Crystal & Space group & System & Functional & Remark & Result & measured \\
\hline
wurtzite beryllium telluride & - & -3.6% isotropic strain within the (0001) plane & DFT (LDA) & - & strain energy 29.66 meV/atom; mean in-plane stress σ$_∥$ (positive = tensile) -6.505 GPa & - \\
Pb2SbAuTe5 & P3m1 & - & DFT-PBE & doubtful: it includes the strain energy of another functional's geometry & formation energy -0.14 eV/atom & - \\
tetragonal BST50 & No. 99 & - & DFT-PBEsol & without LO-TO splitting & top zone-centre optical mode 753 1/cm & - \\
CsCl-type ruthenium aluminide & - & - & PET-OMAD-S (machine-learned potential) & - & cell volume per atom 13.2 Å^3/atom & volume 13.39 Å³/atom (diffraction) \\
orthorhombic silver palladium oxide (Ag$_2$PdO$_2$) & No. 71 & +2.25% shear deformation between [010] and [001] & PET-MAD-S 1.6 (machine-learned potential) & - & strain energy 0.209 meV/atom; shear stress 0.199 GPa & - \\
trigonal Mn$_3$S$_2$Te & No. 156 & - & SevenNet-0 (machine-learned potential) & not the ground state & cell volume per atom 25.3 Å^3/atom & - \\
monoclinic cadmium zinc tungsten oxide (CdZnW$_2$O$_8$) & No. 3 & -1% isotropic strain within the (001) plane & MACE-MPA-0 (machine-learned potential) & - & strain energy 1.334 meV/atom; mean in-plane stress σ$_∥$ (positive = tensile) -1.765 GPa & - \\
wurtzite silicon carbide & - & -1.5% [11$\bar{2}$0] uniaxial strain & SevenNet-l3i5 (machine-learned potential) & - & lowest Γ-point phonon frequency excluding acoustic modes (imaginary reported as negative) 235.4 1/cm & - \\
trigonal GeO$_8$Si$_3$ & No. 143 & -1.6% [0001] uniaxial strain & HSE06+D3(BJ) & - & calculated bandgap 6.61 eV & - \\
cubic PbTiO3 & Pm-3m & - & revPBE & - & calculated bandgap 1.68 eV & - \\
trigonal tungsten sulfoselenide & No. 164 & +2.4% [1$\bar{1}$00] uniaxial strain & PBE+D3(BJ) & - & effective mass of electrons 0.43 m_0 & - \\
double perovskite Cs$_2$F$_6$InK & - & +3% shear deformation between [110] and [001] & DFT-PBE & - & average nearest-neighbor distance 2.400 Å; shortest center-to-vertex distance in the Cs coordination polyhedron 3.292 Å; maximum distance from Cs to its first-shell neighbors 3.407 Å & - \\
rhombohedral gallium aluminum oxide (GaAlO$_3$) & No. 161 & -3% [0001] uniaxial strain & revPBE+D3 & without LO-TO splitting & top zone-centre optical mode 737 1/cm & - \\
monoclinic Ge$_2$N$_4$Si & No. 9 & +1.5% isotropic strain within the (001) plane & DFT-PBEsol & - & maximum distance from N to its first-shell neighbors 1.885 Å; perpendicular strain ε$_⊥$ along the (001) normal -0.928 % & - \\
tetragonal intermetallic Y$_2$AgGa & No. 123 & pressure: 1.5 GPa & DFT-PBEsol & - & DOS within ~0.2 eV of E$_F$ 0.655 states/eV per atom; mean Fermi speed 3.442 10⁵ m/s & - \\
tetragonal yttrium scandium indium nitride (YScInN$_3$) & No. 107 & - & rev-vdW-DF2 & - & directionally averaged hole effective mass (harmonic mean) 0.384 m_0 & - \\